First-principles data

crystal & space group & system & observed & functional & remark & result \\
\hline
Bi$_{2}$SnBa$_{2}$ & P4/mbm, No. 127 & - & - & r2SCAN & - & average DOS within approximately ±0.4 eV of the Fermi level 0.448 states/eV per atom \\
AlGa$_{2}$Pd$_{4}$Ca & R$\bar{3}$m, No. 166 & - & - & PBEsol & - & lowest Γ-point phonon frequency excluding acoustic modes (imaginary reported as negative) 64.01 cm⁻¹ \\
SrAlVO5 & C2/c & neutral Sr vacancy, 32-atom cell, from the pure elements & - & r2SCAN+rVV10 & doubtful: it includes the strain energy of another functional's geometry & formation energy E$_{f}$ 9.8 eV \\
Cr$_{2}$ZnGeO$_{6}$ & R3, No. 146 & Sn-on-Ge substitution (Sn$_{\mathrm{Ge}}$), 1 out of 4 & - & vdW-DF-C09 & - & calculated widest DOS gap near the Fermi level E$_{F}$ 1.250 eV; calculated HOMO-LUMO gap 1.250 eV \\
AlGaPt$_{2}$Sr & I$\bar{4}$m2, No. 119 & (100) face, thickness t = 6.3 Å & - & r2SCAN & - & WF 3.7 eV \\
Cu$_{2}$SrAs$_{2}$ & P4/nmm, No. 129 & (100) face, thickness t = 10.6 Å & - & LDA & - & average DOS within approximately ±0.2 eV of the Fermi level 0.335 states/eV per atom \\
Te$_{3}$Se$_{4}$ & C2/m, No. 12 & - & - & HSE06+D3(BJ) & - & calculated widest DOS gap near the Fermi level E$_{F}$ 0.288 eV; calculated HOMO-LUMO gap 0.288 eV \\
Au$_{3}$V & Pmmn, No. 59 & - & - & PBEsol+DMFT & - & maximum PM-phase persistent d-shell moment 2.722 μB; largest instantaneous d-shell moment m$_{inst}$ 3.066 μB \\
ordered Hg$_{0.5}$Zn$_{0.5}$S$_{0.75}$Se$_{0.25}$ & Pm, No. 6 & - & - & SCAN0 & - & calculated widest DOS gap near the Fermi level E$_{F}$ 2.152 eV; calculated HOMO-LUMO gap 2.152 eV \\
BiLi$_{6}$KO$_{6}$ & R$\bar{3}$m, No. 166 & Si-on-Bi substitution (Si$_{\mathrm{Bi}}$), 1 out of 4 & - & mBJ & - & net spin magnetization integrated over the cell 1 μB; largest atomic spin magnetic moment 0.171 μB \\
TaRh & P2/m & (001) surface, 4.5 Å film & - & r2SCAN+SOC & - & average DOS within approximately ±0.2 eV of the Fermi level 1.160 states/eV per atom \\
Zr2Sn3Se10 & C2/m & neutral Sn vacancy (site 2 of 2), 30-atom cell & - & PBEsol0 & doubtful: the cell, or its vacuum, may be too small for this result & calculated widest DOS gap near the Fermi level E$_{F}$ 1.965 eV; calculated HOMO-LUMO gap 1.965 eV \\
AlPt$_{2}$Co$_{3}$ & P4/mmm, No. 123 & (101) face, thickness t = 10.4 Å & - & PBEsol & - & magnetic moment per atom 0.8 Bohr magnetons per atom \\
Ag$_{3}$PdSc$_{3}$O$_{8}$ & C2/m, No. 12 & Cu-on-Ag substitution (Cu$_{\mathrm{Ag}}$) (site 2 of 2), 1 out of 6 & - & r2SCAN & - & substitution energy E$_{sub}$ -0.2 eV \\
TiCuGeSi & P4/nmm & (101) surface, 10.0 Å film & - & r2SCAN+SOC & - & WF 5.1 eV \\
Ti$_{2}$HfTe$_{6}$ & - & Al-on-Ti substitution (Al$_{\mathrm{Ti}}$) in a sheet, 1 out of 8 & - & PBEsol & - & WF 4.9 eV \\
CdPb$_{4}$S$_{5}$ & I4/m, No. 87 & - & - & MS-PBEl & doubtful: it includes the strain energy of another functional's geometry & formation energy from the elements -0.4 eV atom⁻¹ \\
Ga$_{5}$AuLa & P4/mmm, No. 123 & neutral antisite La on the Ga sublattice (La$_{\mathrm{Ga}}$) (12-fold site), 28-atom supercell & - & WC & - & average DOS within approximately ±0.4 eV of the Fermi level 0.400 states/eV per atom \\
GaAl3Sb4 & Cc & Si substituting for Al (site 1 of 3), 1 in 12 & - & LDA & - & calculated widest DOS gap near the Fermi level E$_{F}$ 0.379 eV; calculated HOMO-LUMO gap 0.000 eV \\
Nb$_{2}$Ta$_{2}$Ti$_{2}$C$_{3}$ & C2/m, No. 12 & (001) face, thickness t = 7.2 Å & - & PBEsol & - & WF 4.6 eV \\
Zn$_{4}$Th & I4/mmm, No. 139 & (100) face, thickness t = 6.3 Å & - & PBEsol & - & average DOS within approximately ±0.2 eV of the Fermi level 0.923 states/eV per atom \\
δ′-dititanium nitride & - & Zr-on-Ti substitution (Zr$_{\mathrm{Ti}}$), 1 out of 20 & - & PBEsol & - & average DOS within approximately ±0.4 eV of the Fermi level 0.471 states/eV per atom \\
MnNb$_{2}$Ta$_{2}$ & I4/mmm, No. 139 & neutral Ta monovacancy (V$_{\mathrm{Ta}}$), vs. pure elements, 25 atoms/cell & - & PBEsol & - & formation energy E$_{f}$ 4.1 eV \\
AlGa$_{3}$Sc$_{2}$N$_{6}$ & C2/m, No. 12 & - & - & mBEEF & doubtful & directionally averaged hole effective mass (harmonic mean) 1.050 m₀ \\
Pd$_{2}$Nb$_{10}$TiTa$_{3}$ & Pmmm, No. 47 & - & - & r2SCAN & - & average DOS within approximately ±0.4 eV of the Fermi level 1.102 states/eV per atom; ΔE$_{mix}$ vs. I4/mmm Ta$_{2}$Nb$_{5}$Pd and I4/mmm Ti$_{2}$Nb$_{5}$Pd 0.517 meV per atom \\
In$_{4}$AuIrSr$_{2}$ & Amm2, No. 38 & neutral Au monovacancy (V$_{\mathrm{Au}}$), vs. pure elements, 32 atoms/cell & - & AM05 & doubtful: it includes the strain energy of another functional's geometry & formation energy E$_{f}$ 1.6 eV \\
Cs3Bi2Cl9 & P321 & - & Cs3Bi2Cl9 (Pnma): optical gap 3.28 eV (spectroscopic ellipsometry) & MS0 & - & calculated band gap E$_{g}$ 3.3 eV \\
FeZr$_{2}$Sc & Pnma, No. 62 & W-on-Sc substitution (W$_{\mathrm{Sc}}$), 25% W-doped & - & HISS+SOC & - & average DOS within approximately ±0.4 eV of the Fermi level 0.651 states/eV per atom \\
half-Heusler PdMgSb & - & - & - & r2SCAN & - & atomic volume 21 Å³/atom \\
Zn$_{2}$MgRb$_{2}$Se$_{4}$ & C2/m, No. 12 & Cu-on-Mg substitution (Cu$_{\mathrm{Mg}}$), 1 out of 4 & - & r2SCAN+rVV10 & - & net spin magnetization integrated over the cell 1 μB; largest atomic spin magnetic moment 0.360 μB \\
titanium aluminum carbide 312 (Ti$_{3}$AlC$_{2}$) & P6$_{3}$/mmc, No. 194 & - & - & LDA & - & average DOS within approximately ±0.4 eV of the Fermi level 0.329 states/eV per atom \\
HfCuZn4 & Cmmm & - & - & r2SCAN & - & calculated band gap E$_{g}$ 0.0 eV \\